Computed values

Compound & Space group & System & Functional & Remark & Result & lab value \\
\hline
tetragonal CdIn$_2$S$_4$ (cadmium indium sulfide) & I-42m, tetragonal & shear strain of +1.5% between the [001] and [100] directions & r2SCAN & - & mean NN distance 2.491 Å; minimum first-shell distance around In 2.482 Å; longest In bond length in the first coordination shell 2.483 Å & - \\
rhombohedral ordered Ge$_{1.5}$Sn$_{0.5}$O$_3$ & R-3, rhombohedral & - & MACE-MPA-0 (machine-learned potential) & - & mean atomic volume 12.7 Å³/atom & - \\
tetragonal W$_4$GaGe (tungsten gallium germanide) & P4/mmm, tetragonal & - & LDA & - & density of states within about 0.2 eV of the Fermi energy 0.796 states/eV per atom & - \\
tetragonal Y$_2$MoO$_2$ (yttrium molybdenum oxide) & I4/mmm, tetragonal & - & r2SCAN & not the ground state; doubtful & spin polarization near E$_F$ -36.53 % & - \\
Li3CeBi2 & P-3m1 & +1.5% biaxial strain in the (10-10) plane & LDA & - & net magnetic moment μ 0.16 Bohr magnetons per atom & - \\
Y2InTaO7 & Ama2 & - & PBEsol & - & mean atomic volume 12.8 Å³/atom & - \\
monoclinic Ag$_3$SiF$_7$ & Cm, monoclinic & - & PBEsol & - & G$_{Hill}$ 9.16 GPa; Young's modulus (Voigt–Reuss–Hill average) 25.45 GPa; VRH Poisson's ratio 0.389; polycrystalline longitudinal elastic wave velocity v$_l$ 3.080 km s⁻¹; transverse sound velocity v$_t$ of the polycrystalline aggregate 1.311 km s⁻¹ & - \\
tetragonal Cu$_5$InTe (copper indium telluride) & P4/mmm, tetragonal & - & OFR2 & - & formation energy 0.07 eV atom⁻¹ & - \\
TaAs & I41md & +0.5% uniaxial strain along [001] & r2SCAN & without LO-TO splitting & highest Γ-point phonon frequency 257 1/cm & TaAs (I41md): highest zone-centre phonon = 261 cm⁻¹ (at room temperature, by polarised Raman scattering, on a single crystal) \\
CaMg2P2O8 & P-3 & on the lattice of SrMg2P2O8 & RS-DDH & - & calculated minimum direct band gap 8.787 eV & - \\
rhombohedral Mg$_2$Pb$_2$SnS$_5$ (magnesium lead tin sulfide) & R3m, rhombohedral & -2.4% [0001] uniaxial strain & optB86b-vdW & - & calculated minimum direct band gap 0.675 eV & - \\
monoclinic Sr$_2$ZnI$_6$ (strontium zinc iodide) & C2/m, monoclinic & - & r2SCAN & - & electron band mass 0.61 m_0 & - \\
rhombohedral Ga$_5$N$_3$As$_2$ & R3m, rhombohedral & ε$_{biax}$ = -1% in the (10-10) plane & HSE06 & - & energy relative to the unstrained structure 2.338 meV/atom; avg. in-plane stress (+ = tension) -2.400 GPa & - \\
cubic Ti-Ga compound Ti$_3$Ga & Pm-3n, cubic & - & r2SCAN & - & cell parameter a 5.057 Å; mass density 5.477 g/cm3; mean NN distance 2.603 Å & - \\
beta-Mg$_2$Si & - & under 6 GPa & HSE12s & - & calculated minimum direct band gap 2.701 eV & Mg2Si (fluorite, Fm-3m) at ambient pressure: smallest direct gap = 2.1 eV (Γ15 to Γ1 transition, from optical spectra) \\
hcp Ag & - & - & r2SCAN & - & mean atomic volume 17.3 Å³/atom & volume = 17.81 Å³/atom (diffraction) \\
tetragonal Zn-Cu compound Zn$_4$Cu & I4/mmm, tetragonal & - & AM05 & - & mean atomic volume 13.0 Å³/atom & - \\
rhombohedral CdGa$_4$P$_4$Se & R3m, rhombohedral & +0.5% [0001] uniaxial strain & r2SCAN & - & energy relative to the unstrained structure 0.257 meV/atom; uniaxial stress (tension positive) 0.763 GPa & - \\
monoclinic BaSiTe$_3$ & C2/m, monoclinic & - & AM05 & doubtful: it includes the strain energy of another functional's geometry & formation energy -0.70 eV atom⁻¹ & - \\
monoclinic La$_2$YFe$_3$Si$_6$ (lanthanum yttrium iron silicide) & C2/m, monoclinic & - & PET-OMat-S (machine-learned potential) & - & transverse sound velocity v$_t$ of the polycrystalline aggregate 3.066 km s⁻¹; Debye temperature Θ$_D$ from the average sound velocity 391.2 K & - \\
hexagonal Na$_3$Sr$_3$AsSb$_2$ & P-62m, hexagonal & - & PBEsol & - & lowest optical phonon frequency at Γ (imaginary shown as negative) 83.87 1/cm & - \\
rhombohedral ordered Mg$_{0.25}$Cd$_{0.75}$S$_{0.5}$Se$_{0.5}$ & R3m, rhombohedral & - & PBEsol & - & formation energy -0.77 eV atom⁻¹ & - \\
monoclinic Pb$_5$SnTe$_6$ (lead tin telluride) & C2/m, monoclinic & ε$_{biax}$ = +2.25% in the (100) plane & r2SCAN & - & mean atomic volume 35.2 Å³/atom & - \\
tetragonal Hf$_3$ZrCN$_2$ & I4mm, tetragonal & lattice fixed to that of Hf$_3$NbCN$_2$ & PBEsol & - & calculated E$_{gap}$ 0.00 eV & - \\